Calculated properties

Compound; Space group; Case; Functional; Remark; Mean atomic volume [Å³/atom]; observed
YMoGe; P4/nmm; -; GGA-PBEsol; -; 19.3; -
ordered Ba0.5Sr0.5O; Pmma, orthorhombic; 1 + 1 superlattice; r²SCAN; -; 18.9; -
MgScYAl; F-43m; -; DFT-LDA; -; 21.4; -
Cu4Si; I4/m; +0.75% uniaxial strain along [001]; HISS; -; 11.9; -
Lu4Pd3PtP4; Fmm2, orthorhombic; -; SevenNet-0 (machine-learned potential); -; 18.3; -
Ti2AuC; R-3m; -; r²SCAN; -; 13.9; -
B4P2AsSb; Pmm2, orthorhombic; at 15 GPa; GFN1-xTB (tight binding); -; 12.2; -
BiYF6; Fm-3m, cubic; -; GGA-PBEsol; -; 21.7; -
BaZnTe2O7; Ama2, orthorhombic; -; GGA-PBEsol; -; 14.1; volume 14.12 Å³/atom (296 K, diffraction)
LaCuSn; P63mc; -; r²SCAN; doubtful: this method may have relaxed the cell to another structure than the given one; 25.2; -
KHBr2; I4/mcm, tetragonal; -; GGA-PBEsol; -; 27.1; -
BaSrCuO2Se; I4/mmm, tetragonal; -; HSE; -; 19.0; -
In5GaSb6; C222; -; GGA-PBEsol; -; 33.6; -
HfIrGe; P-6m2, hexagonal; -; MACE-MPA-0 (machine-learned potential); -; 16.7; -
Cd2Sn2As2BiSb; C2, monoclinic; at 2 GPa; GGA-PBEsol; -; 30.1; -
TiNb5C3; P31m, trigonal; -; r²SCAN; -; 13.9; -
CsCl-type ScAl; -; -; GGA-PBEsol; -; 18.7; -
Zn6PbS6Se; R3m, rhombohedral; -; GGA-PBEsol; -; 21.3; -
Cu3N; Pm-3m, cubic; +3% uniaxial strain along [111]; GGA-PBEsol; -; 13.6; unstrained Cu3N (Pm-3m): volume 13.87 Å³/atom (diffraction)
Pd2Tl3; P-3m1, trigonal; -1.6% biaxial strain in the (10-10) plane; r²SCAN; -; 22.0; -
Cd2MgZn3O6; P1, triclinic; -; r2SCAN+D3(BJ); -; 13.0; -
BaZn3; P4/mmm, tetragonal; -; MS-PBEl; -; 23.0; -
H2SO4; C2/c, monoclinic; at 3 GPa; rVV10; -; 9.6; H2SO4 (C2/c) at ambient pressure: volume 11.15 Å³/atom (diffraction)
HfSnS4; P-3m1; +1.5% biaxial strain in the (0001) plane; DFT-LDA; -; 21.7; -
LaNbO4; I41/a, tetragonal; -; PET-OMat-S (machine-learned potential); -; 14.5; LaNbO4 (C2/c): volume 13.95 Å³/atom (diffraction)
TiTaNb2; F-43m, cubic; -; vdW-DF3-opt2; -; 17.5; -
Hg3In3As2PSe3; Cm, monoclinic; -; N12; -; 28.2; -
CuIrGeS4; Imma; -; r2SCAN+D3(BJ); -; 17.1; -
Cd2GeSiBi4; I-4, tetragonal; -; GGA-PBEsol; -; 33.6; -
Cs2TeO4; I-42m, tetragonal; -; r²SCAN; -; 33.7; -
MgY2; P4/mmm, tetragonal; -; r²SCAN; -; 29.8; -
V3CrW2; Amm2; -; SevenNet-0 (machine-learned potential); -; 14.0; -